{"formula": "W2IrCo", "sg": "P4/mmm", "xc": "DFT (LDA)", "ΔEf [eV atom⁻¹]": -0.14}
{"formula": "TiV2Au", "sg": "F-43m", "xc": "vdW-DF-cx", "mean atomic volume [Å³ per atom]": 14.7}
{"formula": "ordered Zr₀.₅Ti₀.₅RuN₂", "sg": "Pmmm", "xc": "AM05", "density of states within about 0.2 eV of the Fermi energy [states/eV per atom]": 0.814, "largest single-site spin moment (m_max) [μB]": 0.000}
{"formula": "ScAgSeTe", "sg": "R-3m", "xc": "DFT (LDA)", "remark": "doubtful: it includes the strain energy of another functional's geometry", "ΔEf [eV atom⁻¹]": -0.86}
{"formula": "Ti₂GaN MAX phase", "xc": "DFT-r2SCAN", "ΔEf [eV atom⁻¹]": -1.33}
{"formula": "Al₄Sb₃N", "sg": "Cm", "xc": "DFT-r2SCAN", "theoretical electronic band gap [eV]": 0.00}
{"formula": "SrCaOTe", "sg": "P63mc", "xc": "r2SCAN+D3(BJ)-ATM", "CBM effective mass [m₀]": 0.38}
{"formula": "SrPdAg", "sg": "P-6m2", "xc": "DFT (LDA)", "mean atomic volume [Å³ per atom]": 22.8}
{"formula": "ZrCu6Al", "sg": "P4/mmm", "case": "on the lattice of ZrNi6Al", "xc": "DFT-r2SCAN", "room-temperature resistivity [μΩ cm]": 30.4}
{"formula": "Ca₂V₂O₇", "sg": "P-1", "case": "+2% biaxial strain in the (001) plane, other dimensions held", "xc": "HSEsol", "theoretical direct gap Eg,dir [eV]": 4.460, "experiment": "unstrained Ca2V2O7 (P-1): band gap = 2.67 eV (powder, UV-visible absorption edge)"}
{"formula": "InGa₄AlP₆", "sg": "P3m1", "xc": "r2SCAN+SOC", "remark": "doubtful", "CBM effective mass [m₀]": 0.35}
{"formula": "B₂Al₃P₃Sb₂", "sg": "R3m", "xc": "DFT (LDA)", "remark": "doubtful: it includes the strain energy of another functional's geometry", "ΔEf [eV atom⁻¹]": -0.02}
{"formula": "GaPd₂Cu", "sg": "Fm-3m", "xc": "MACE-MPA-0 (machine-learned potential)", "ΔEf [eV atom⁻¹]": -0.48}
{"formula": "Pb4Cd2S3Se3", "sg": "C2/m", "case": "+1.5% uniaxial strain along [010]", "xc": "M06-HF", "theoretical electronic band gap [eV]": 5.60}
{"formula": "GaAlB3N5", "sg": "R3m", "case": "+0.75% biaxial strain in the (0001) plane", "xc": "DFT-PBEsol", "lowest zone-center optical phonon frequency (negative if imaginary) [cm^-1]": 125.5, "average electronic part of the relative permittivity": 5.101, "static refractive index n(0) averaged over directions": 2.259, "birefringence (ne − no)": 0.001}
{"formula": "CuGa₇", "sg": "Fm-3m", "xc": "DFT-PBEsol", "remark": "without LO-TO splitting", "maximum zone-center phonon frequency (no LO-TO splitting) [cm^-1]": 181}
{"formula": "YZr₂Cu", "sg": "P4mm", "xc": "MS-PBEl", "ΔEf [eV atom⁻¹]": -0.07}
{"formula": "Ti4PtCu", "sg": "P4/mmm", "xc": "PET-OMat-S (machine-learned potential)", "modulus of rigidity (Hill average) [GPa]": 52.53, "E_VRH [GPa]": 139.4, "C11 [GPa]": 183.7, "C12 [GPa]": 113.0, "C13 [GPa]": 117.7, "C33 [GPa]": 150.3}
{"formula": "GaIn4N5", "sg": "Imm2", "xc": "DFT-PBEsol", "modulus of rigidity (Hill average) [GPa]": 59.80, "E_VRH [GPa]": 157.4, "Hill-averaged Poisson ratio": 0.316, "empirically estimated Vickers hardness [GPa]": 9.030, "longitudinal sound speed in the polycrystalline material [km/s]": 5.716, "polycrystalline transverse sound velocity [km/s]": 2.962}
{"formula": "AgAl", "sg": "P4₂/mmc", "xc": "DFT-PBEsol", "basal-plane ρe-ph at 300 K [μΩ cm]": 10.73, "c-axis resistivity due to electron-phonon scattering at 300 K [μΩ cm]": 7.661, "λ": 0.411, "electronic mean free path at T = 300 K [nm]": 11.92}
{"formula": "FeNi5", "sg": "P2/m", "xc": "DFT-PBEsol", "density of states within about 0.4 eV of the Fermi energy [states/eV per atom]": 1.013, "spin polarisation near the Fermi level [%]": -58.11, "largest single-site spin moment (m_max) [μB]": 2.815}
{"formula": "MoRh2Al", "sg": "I4/mmm", "xc": "DFT-r2SCAN", "density of states within about 0.2 eV of the Fermi energy [states/eV per atom]": 0.622, "mean Fermi velocity ⟨vF⟩ [10⁵ m/s]": 3.354, "spin polarisation near the Fermi level [%]": 60.16, "largest single-site spin moment (m_max) [μB]": 0.767}
{"formula": "CsIF₆", "sg": "R-3", "case": "+1% biaxial strain in the (10-10) plane", "xc": "vdW-DF3-opt2", "theoretical direct gap Eg,dir [eV]": 4.040}
{"formula": "Ag3Cu2In", "sg": "P-6m2", "xc": "r2SCAN+SOC", "ΔEf [eV atom⁻¹]": 0.13}
{"formula": "hcp Al", "xc": "MS2", "density of states within about 0.4 eV of the Fermi energy [states/eV per atom]": 0.403}
{"formula": "CdAgRhH₆", "sg": "F-43m", "xc": "RPA@r2SCAN", "ΔEf [eV atom⁻¹]": 0.12}
{"formula": "ZrAuAl", "sg": "P-6m2", "xc": "GAM", "mean atomic volume [Å³ per atom]": 18.6}
{"formula": "CsPtH₂", "sg": "Cmcm", "xc": "DFT-HSE06", "ΔEf [eV atom⁻¹]": -0.38}
{"formula": "ZnTe", "sg": "P6₄22", "case": "+2.4% biaxial strain in the (11-20) plane", "xc": "WC", "theoretical electronic band gap [eV]": 0.23, "experiment": "unstrained ZnTe (F-43m): band gap = 2.39 eV (2 K)"}
{"formula": "Nb₄VCN₄", "sg": "P-6m2", "xc": "PBEsol+DMFT", "largest long-lived d-shell local moment in the paramagnetic state [μB]": 0.091, "largest instantaneous d-shell magnetic moment [μB]": 1.694, "m*/m_band": 1.104}
{"formula": "PdCu", "sg": "R-3m", "xc": "DFT-PBEsol", "density of states within about 0.4 eV of the Fermi energy [states/eV per atom]": 1.111}
{"formula": "Mg2NiAl3", "sg": "P63/mmc", "xc": "optB86b-vdW", "density of states within about 0.4 eV of the Fermi energy [states/eV per atom]": 0.333}